DFT results

Within SevenNet-l3i5 (machine-learned potential), α-MnTe (remark: not the ground state) is found to have an atomic volume of 22.8 Å³ per atom. Measurements on MnTe (P63/mmc) find a volume of 25.70 Å³/atom (300 K, diffraction).

PdF4 [I41md] was studied in PET-OMAD-S (machine-learned potential), where its atomic volume equals 12.8 Å³ per atom. Measurements on PdF4 (Fdd2) find a volume of 12.57 Å³/atom (diffraction).